Computed values

Y2C (R-3m, no. 166); r2SCAN; mean atomic volume 23.2 Å3/atom; vs observed: volume 22.71 Å³/atom (diffraction)
ZrO2 (P42/nmc), +3% uniaxial strain along [110]; PBEsol; mean atomic volume 11.3 Å3/atom; vs observed: unstrained ZrO2 (P42/nmc): volume 11.13 Å³/atom (diffraction)
rock-salt TiC (Fm-3m, no. 225), -1.6% (001) biaxial strain; MEAM (force field); mean atomic volume 10.5 Å3/atom; vs observed: unstrained TiC (Fm-3m): volume 10.13 Å³/atom (diffraction)
Ba2NH (R-3m), -0.5% biaxial strain in the (0001) plane; PBEsol; mean atomic volume 23.1 Å3/atom; vs observed: unstrained Ba2NH (R-3m): volume 23.97 Å³/atom (293 K, diffraction)